Simulation summary

GGA-PBE gives In2PN (space group P3m1) a volume of 20.9 Å³ per atom. GGA-PBEsol predicts that h-RuHfP has a volume of 14.7 Å³ per atom. GGA-PBEsol gives MgScAlO4 (space group R3m) a volume of 10.8 Å³ per atom. r2SCAN+rVV10 predicts that MoSnS₄ (space group P-6m2, #187) ((0001)-plane biaxial strain: -1.2%) has a volume of 19.8 Å³ per atom. GGA-PBEsol gives Hf3SnO8 (space group Cmmm) a volume of 10.7 Å³ per atom. GGA-PBEsol predicts that TiSi3O8 (space group R-3m) (R-3m order with 50% unlike pairs) has a volume of 18.8 Å³ per atom. vdW-DF predicts that Cd2SSe (space group R3m) (+1.5% biaxial strain in the (0001) plane) has a volume of 30.3 Å³ per atom. GGA-PBE gives NiCoFe (space group I4mm, #107) ((100)-plane biaxial strain: -1%) a volume of 11.1 Å³ per atom. As measured, unstrained SnF4 (I4/mmm) has a volume of 13.01 Å³/atom (diffraction). r2SCAN+D3(BJ) predicts that SnF₄ (space group I4/mmm, #139) ((001)-plane biaxial strain: -0.8%) has a volume of 12.6 Å³ per atom. MACE-MPA-0 (machine-learned potential) predicts that SnCd₂GeO₆ (space group R3, #146) has a volume of 11.8 Å³ per atom. Experimentally, MgSiO3 (Pnma) has a volume of 8.14 Å³/atom (298 K, diffraction). SevenNet-0 (machine-learned potential) gives bridgmanite (MgSiO₃) a volume of 8.4 Å³ per atom. SevenNet-l3i5+D3(BJ) (machine-learned potential) predicts that TaSbO₅ (space group I4mm, #107) has a volume of 18.7 Å³ per atom. LDA predicts that Cu₃Co₃La₂ (space group Pmmm, #47) ((001)-plane biaxial strain: -2.4%) has a volume of 14.3 Å³ per atom. GGA-PBE gives HfTi3N4 (space group P4/mmm) (-1.5% biaxial strain in the (100) plane) a volume of 10.0 Å³ per atom. GGA-PBEsol gives Ti₂CSi (space group Pmmn, #59) (3 GPa) a volume of 12.7 Å³ per atom. GGA-PBEsol predicts that NbTi₄N₅ (space group Immm, #71) has a volume of 9.6 Å³ per atom. Experimentally, SnO2 (P42/mnm) has a volume of 11.92 Å³/atom (diffraction). SevenNet-l3i5+D3(BJ) (machine-learned potential) gives SnO₂ (space group P3₁21, #152) a volume of 16.2 Å³ per atom. GGA-PBE gives Al₅Cu₄Mn (space group Imma, #74) a volume of 13.5 Å³ per atom. GGA-PBE gives Ni₃PtGe₂Si₂ (space group Pm, #6) a volume of 13.8 Å³ per atom. MACE-MPA-0 (machine-learned potential) predicts that Ti₂ZrHfN₄ (space group Pmm2, #25) has a volume of 10.7 Å³ per atom. When unstrained SiO2 (P3221) is measured, the volume is 12.56 Å³/atom (diffraction). Tersoff (force field) predicts that SiO₂ (space group C2, #5) ((001)-plane biaxial strain: -2%) has a volume of 18.3 Å³ per atom. In the lab, Fe (Im-3m) shows a volume of 11.64 Å³/atom (10 K, diffraction). LDA predicts that Fe (space group Im-3m) (started as Fmmm) has a volume of 10.4 Å³ per atom. GGA-PBEsol gives Fe₂Cs₄S₅ (space group Cm, #8) (remark: not the ground state) a volume of 37.3 Å³ per atom. MACE-MPA-0 (machine-learned potential) gives BiNaTeSe (space group P3m1, #156) (P3m1-ordered, unlike-pair fraction 33%) a volume of 39.1 Å³ per atom. Experiment gives Te (P3121) a volume of 33.99 Å³/atom (diffraction). GGA-PBEsol gives trigonal Te (space group P3121) a volume of 31.9 Å³ per atom. GGA-PBEsol gives AgNiCo₂ (space group P3m1, #156) (uniaxially strained by -0.5% along [0001]) a volume of 12.1 Å³ per atom. In the lab, unstrained TaYO4 (P2/c) shows a volume of 12.22 Å³/atom (diffraction). PET-MAD-S 1.6+D3(BJ) (machine-learned potential) gives M'-type TaYO₄ ((100)-plane biaxial strain: -0.5%) a volume of 12.1 Å³ per atom. GGA-PBEsol predicts that NiIrRu₂Si₈ (space group P2/m, #10) ((001)-plane biaxial strain: +1%) has a volume of 14.6 Å³ per atom. GGA-PBEsol predicts that NiPdSi₂ (space group Pmn2₁, #31) (uniaxially strained by -1.2% along [010]) has a volume of 13.2 Å³ per atom. In experiments on unstrained NiAs2 (Pnnm), the volume is 16.29 Å³/atom (diffraction). GGA-PBEsol gives NiAs2 (space group C2/c) (+1% uniaxial strain along [001]) a volume of 17.1 Å³ per atom. r²SCAN gives CoNi2Si6 (space group Immm) a volume of 12.7 Å³ per atom. GGA-PBE gives AlGa₅N₅Sb (space group Cm, #8) a volume of 14.5 Å³ per atom.